Calculated properties

1. trigonal PtS2 (space group #164), free-standing 2D crystal, 3 layers thick: PBE+D3(BJ) ionization energy 5.4 eV
2. BiSbSeTe2 (space group Pm), sheet, 2 layers: PET-OMat-S+D3(BJ) (machine-learned potential) cleavage energy 0.4 J/m2
3. monoclinic Al2GaIn3N6 (space group #8): AM05 volume 13 Å³/atom
4. rhombohedral AlNi(10-10) slab (space group #166), 4.7 Å thick: GGA-PBEsol surface energy 1.7 J/m2
5. Mg5ZnO6 (space group P31m): LAK (remark: doubtful: it includes the strain energy of another functional's geometry) energy of formation -2.8 eV/atom
6. trigonal NbSe2Te2W (space group #156), point defect V_Te^{0} (next to 3 Nb), 24-atom cell, chemical potentials of the pure elements: PBE+D3(BJ) defect formation energy 2.0 eV
7. MgZn2O3 (space group C2/m): LDA volume 9 Å³/atom
8. In5AlSb6 (space group Pm), neutral Sb vacancy (site 1 of 6), 24-atom cell, from the pure elements: LDA (remark: doubtful) defect formation energy 2.2 eV
9. trigonal AsB (space group #156), free-standing 2D crystal, 3 layers thick: rev-vdW-DF2 calculated band gap 0.6 eV; vs measured: bulk AsB (cubic (zinc blende), F-43m): band gap 1.82 eV (single crystal, 300 K, UV-visible absorption)
10. rhombohedral AsB2Sb(11-20) slab (space group #160), 7.2 Å thick: GGA-PBE ionization energy 5.0 eV
11. Na4SiGeO6 (space group Cm): vdW-DF-cx calculated widest gap near the Fermi level 3.233 eV, calculated gap between filled and empty levels 3.233 eV
12. rhombohedral FePSe3 (space group #148), free-standing 2D crystal, layer number N = 1: LDA (remark: doubtful) electron affinity 4.8 eV
13. rhombohedral CdPb3Se4 (space group #166), point defect Al_Pb (site 1 of 2), on 1 of 12 sublattice sites: GGA-PBE (remark: doubtful: it includes the strain energy of another functional's geometry) substitution energy 0.5 eV
14. monoclinic B3N2P(010) slab (space group #8), 4.0 Å thick: PBE+D3(BJ) density of states within about 0.2 eV of the Fermi level 0.119 states/eV per atom
15. tetragonal ordered Al0.5In0.5 (space group #123): GGA-PBEsol volume 21 Å³/atom
16. beta-GaN, point defect O_N, on 1 of 16 sublattice sites: MACE-MPA-0+D3(BJ) (machine-learned potential) substitution energy -1.9 eV
17. zinc-blende InSb (space group F-43m): SevenNet-l3i5 (machine-learned potential) energy of formation -0.1 eV/atom; vs measured: formation enthalpy -30.5 kJ/mol (zincblende, 300 K)
18. orthorhombic MoW2(110) slab (space group #67), 3.8 Å thick: GGA-PBEsol density of states within about 0.2 eV of the Fermi level 1.022 states/eV per atom
19. rhombohedral Al2NbRu4Ti(10-10) slab (space group #166), 5.0 Å thick: GGA-PBEsol work function 4.3 eV
20. SrHBr (space group P4/nmm), Te substituting for Br, 1 in 16: RPBE net spin moment of the cell 1 μB, largest spin moment on one atom 0.556 μB
21. orthorhombic IrO4Rh (space group #65), point defect V_O^{0} (next to 2 Ir and 1 Rh), 24-atom cell, chemical potentials of the pure elements: LDA defect formation energy 4.0 eV
22. GaAl2AsSb2 (space group P3m1): PET-OMat-S (machine-learned potential) (remark: without LO-TO splitting) top optical phonon 344 cm-1
23. B2 CoTi (space group #221): GGA-PBEsol density of states within about 0.2 eV of the Fermi level 0.992 states/eV per atom, mean Fermi velocity 3.214 10⁵ m/s, spin polarisation near the Fermi level 29.70 %, largest spin moment on one atom 0.905 μB
24. L11 CuNi(10-10) slab (space group #166), 5.8 Å thick: optB86b-vdW density of states within about 0.2 eV of the Fermi level 1.115 states/eV per atom, spin polarisation near the Fermi level -58.41 %, largest spin moment on one atom 0.582 μB